With mTASK, we obtain for InGa₆P₄Sb₃ (Cm) (on the lattice of InGa6As4Sb3) a theoretical energy band gap of 0.50 eV.
Calculations on MgCdZnTe₃ (R3m) with DFT-r2SCAN yield an average volume per atom of 32.5 Å³ per atom.
Calculations on HfTiGe2O8 (Cmm2) with DFT (LDA) (remark: doubtful: it includes the strain energy of another functional's geometry) yield a heat of formation of -2.80 eV per atom.
Calculations on KAu2 (Imma) with PET-OMAD-S (machine-learned potential) yield a bulk modulus K of 51 GPa.
Calculations on LuCr₂Si₂ (I4/mmm) with DFT-HSE06 yield a heat of formation of -0.52 eV per atom.
With DD-r2SCANH, we obtain for rutile tin(IV) oxide (P4₂/mnm) a theoretical energy band gap of 3.71 eV. Measurements on SnO2 (P42/mnm) find a band gap of 3.8 eV (rutile, powder, UV-vis-NIR diffuse reflectance).
With DFT-r2SCAN, we obtain for ZrNbAl4 (F-43m) (+1% biaxial strain in the (001) plane, other dimensions held) a DOS within ~0.2 eV of E_F of 0.371 states/eV per atom, an elastic strain energy of 3.471 meV atom⁻¹ and a half-trace of the in-plane stress tensor (compression negative) of 3.252 GPa.
Calculations on BaSr₂LaO₄ (Cm) with MACE-MPA-0 (machine-learned potential) yield a heat of formation of -2.83 eV per atom.
Calculations on Cu₂MgSiSeSTe₂ (Cm) with TASK yield an electron effective mass m* of 0.29 mₑ.
Calculations on ordered Ba₀.₅Ca₀.₅Se (P6₃/mmc) with mBJ yield a theoretical energy band gap of 2.75 eV.
With HISS+SOC, we obtain for Sc2CF2 (P-3m1) a theoretical energy band gap of 2.31 eV.
Calculations on Sr₂ScSbO₆ (Fm3̄m) with vdW-DF3-opt1 yield a bulk modulus K of 156 GPa.
With DFT-r2SCAN, we obtain for ScAuAg (I4mm) (+2% uniaxial strain along [110]) a minimum optical phonon frequency ω_min at the Γ point (imaginary modes negative) of 97.48 1/cm.
With DFT-r2SCAN, we obtain for HfCuPd3Zn (R3m) (on the lattice of HfMn3CuZn) a minimum optical phonon frequency ω_min at the Γ point (imaginary modes negative) of -131.5 1/cm.
Calculations on CsIBr₂ (cesium dibromoiodate(I)) (R3̄m) with DFT-PBEsol yield an average volume per atom of 38.3 Å³ per atom.
With DFT-PBEsol, we obtain for Au₃TaSSe₃ (R3m) a theoretical energy band gap of 0.37 eV.
With DFT-PBEsol, we obtain for ZrAuGa (F4̄3m) (-0.75% uniaxial strain along [001]) an average volume per atom of 20.0 Å³ per atom.
With GFN1-xTB (tight binding), we obtain for B₄P₃Sb (P3m1) (+1% uniaxial strain along [1-100], other dimensions held) an elastic strain energy of 1.324 meV atom⁻¹ and a uniaxial stress (+ tensile, − compressive) of 3.202 GPa.
Calculations on Ta₄W₂Ti₃ (P3̄m1) with EAM (force field) yield a single-crystal elastic constant C44 of 56.69 GPa, a Poisson's ratio from the Hill-averaged bulk and shear moduli of 0.323, a speed of sound (longitudinal, polycrystalline) of 4.392 km/s, an aggregate shear-wave velocity V_S of 2.244 km/s and a Debye temperature from elastic constants of 288.4 K.
Calculations on ordered PbS₀.₅Se₀.₂₅Te₀.₂₅ (I4̄m2) (at 1.5 GPa) with r2SCAN+rVV10 yield a theoretical energy band gap of 0.22 eV.
Calculations on ScIrGa₂ (Cmcm) (at 1.5 GPa) with DFT-r2SCAN yield a distance from Ir to its farthest first-shell neighbor of 2.937 Å and a volumetric change of -1.145 %.
With HSE12, we obtain for HfTaAg (P4/nmm) a theoretical energy band gap of 0.00 eV.
With DFT-PBEsol, we obtain for ordered MgS₀.₅Se₀.₅ (P4̄m2) (+1% biaxial strain in the (100) plane) an average volume per atom of 24.5 Å³ per atom.
With TM, we obtain for BaCaPdGa (R3m) (remark: doubtful) a mean Fermi speed of 2.949 10⁵ m/s.